Simulation summary

Q: What does HSE12s give for CLaSSc (R3m, #160)?
A: The electron effective mass m* is 0.42 m0.

Task: estimate the r²SCAN result for As₂H₂K₃RbZn₂ (Pm, #6) (-2.4% uniaxial strain parallel to [001]).
Answer: atomic volume 26.0 Å³/atom

Q: What does r²SCAN give for Li₂N₂Ti (P-3m1, #164) (-1.2% uniaxial strain parallel to [1-100])?
A: The elastic strain energy is 1.468 meV/atom and the σ (uniaxial, tension positive) is -4.508 GPa.

Q: What does r²SCAN give for AlMoTi (P6₃/mmc, #194)?
A: The formation energy from the elements is -0.31 eV per atom.

Task: estimate the optPBE-vdW result for Al2PAs (P-4m2) (+2.4% uniaxial strain along [001], other dimensions held).
Answer: calculated minimum direct band gap 1.680 eV

Q: What does HSEsol give for Ag₂Tl (Cm, #8) (cell parameters taken from Ag₂Al)?
A: The density of states within about 0.2 eV of the Fermi energy is 0.196 states/eV per atom.

Task: estimate the HSE result for Al₂CaRu (P4/mmm, #123).
Answer: calculated energy gap 0.00 eV

Q: What does PET-MAD-S 1.6 (machine-learned potential) give for Ta3P5 (Cmcm) (+3% biaxial strain in the (010) plane, other dimensions held)?
A: The elastic strain energy is 20.52 meV/atom and the direction-averaged in-plane stress σip (positive for tension) is 5.695 GPa.

Task: estimate the PBEsol+D3(BJ) result for Hg₂Mg₂S₂SeTe (Cm, #8) (remark: doubtful).
Answer: hole conductivity effective mass (directional harmonic mean) 0.484 m0

Q: What does rSCAN give for tritin tetraoxide (Sn₃O₄) (P2₁/c, #14) (biaxial ε∥ = +3.6%, (100) plane)?
A: The calculated energy gap is 2.26 eV.
When Sn3O4 (P21/c) is measured, the band gap is 2.46 eV (powder, nanostructure, UV-vis diffuse reflectance).

Q: What does PET-OMat-S+D3(BJ) (machine-learned potential) give for K4H4TeSSe2 (Cm)?
A: The lowest optical-branch frequency at the BZ center (negative for an imaginary mode) is 32.12 cm^-1.

Task: estimate the r²SCAN result for As₂Fr₄Zn (R-3m, #166).
Answer: calculated energy gap 0.55 eV

Q: What does r²SCAN give for K₄O₆SSe (P3m1, #156)?
A: The calculated energy gap is 4.77 eV.

Q: What does LDA give for Ag₂Ca₃Zn (P4/mmm, #123)?
A: The calculated energy gap is 0.00 eV.

Q: What does r²SCAN give for Cu₄K₂Na₂SeTe₃ (Cm, #8)?
A: The electron effective mass m* is 0.13 m0.

Task: estimate the SevenNet-l3i5 (machine-learned potential) result for Ag₃LaNi₂ (P6/mmm, #191).
Answer: lowest optical-branch frequency at the BZ center (negative for an imaginary mode) 27.20 cm^-1